PET-OMAD-S (machine-learned potential) run on Ta3W3Au2 [R32], 1:1 superlattice finished: V/N = 16.6 Å³/atom
r²SCAN run on Hf4Cr2ZnCd [Pmmm], 1 + 1 superlattice finished: heat of formation = 0.05 eV atom⁻¹
r2SCAN+SOC run on ditungsten boride [I4/mcm] finished: density of electronic states g(E) within roughly 0.4 eV on either side of the Fermi level = 0.489 states/eV per atom
r2SCAN+D3(BJ) run on NbSeS [P-3m1], 2:2 superlattice finished: density of electronic states g(E) within roughly 0.4 eV on either side of the Fermi level = 0.535 states/eV per atom
mBEEF run on BaPt2BiSb [P2_1/m] finished: density of electronic states g(E) within roughly 0.4 eV on either side of the Fermi level = 0.511 states/eV per atom
r²SCAN run on TaNbZn4Tl2 [P4/mmm], 2:2 superlattice finished: V/N = 17.1 Å³/atom
r²SCAN run on Ti6AlSn [P-3m1], 2:2 superlattice finished: crystallographic density Dx = 5.211 g/cm³, avg. NN distance rNN = 2.851 Å, lattice parameter a = 5.826 Å, cell length c = 9.385 Å, average distance d_avg from Al to the 12 nearest atoms = 2.878 Å, average distance d_avg from Sn to the 12 nearest atoms = 2.915 Å
GGA-PBEsol run on Mo3Rh [Pm-3n] finished: maximum phonon frequency at Γ (simulation cell) = 283.7 cm-1, Poisson's ratio (Voigt–Reuss–Hill average) = 0.333, longitudinal wave velocity of the polycrystalline aggregate = 6.280 km/s, transverse sound velocity vt of the polycrystalline aggregate = 3.140 km/s, Debye temperature from elastic wave velocities = 425.8 K
LDA run on tantalum diselenide, free-standing 2D crystal finished: work function φ = 4.92 eV
HSE run on wurtzite GaN [P63mc] finished: Hill-averaged shear modulus GH = 117.0 GPa, Hill-averaged Young's modulus = 292.6 GPa, second-order elastic constant C11 = 366.9 GPa, second-order elastic constant C12 = 130.8 GPa, second-order elastic constant C13 = 91.68 GPa, second-order elastic constant C33 = 396.3 GPa; vs expt.: shear modulus 121 GPa (wurtzite, single crystal, indentation), Young's modulus 295 GPa (nanoindentation), C11 390 GPa (single crystal, 300 K), C12 145 GPa (single crystal, 300 K), C13 110 GPa (wurtzite, 298 K), C33 390 GPa (wurtzite, 298 K)
HISS run on platinum digermanide [Pnnm] finished: density of electronic states g(E) within roughly 0.4 eV on either side of the Fermi level = 0.262 states/eV per atom
GGA-PBEsol run on TaNiP [Pnma] finished: density of electronic states g(E) within roughly 0.4 eV on either side of the Fermi level = 0.353 states/eV per atom
r2SCAN+SOC run on TaNbB4 [P6/mmm], 1:1 superlattice finished: V/N = 9.2 Å³/atom
r²SCAN run on VRu2Si [Fm-3m] (remark: not the ground state) finished: net magnetic moment μ = 0.25 μB/atom
MVS run on Y3GaN [Pm-3m] finished: density of electronic states g(E) within roughly 0.4 eV on either side of the Fermi level = 0.363 states/eV per atom
HSE run on ZrHfCrSe [Amm2], 1:1 superlattice (remark: doubtful: a missing or small moment may come from starting with too little spin, or none) finished: heat of formation = -0.15 eV atom⁻¹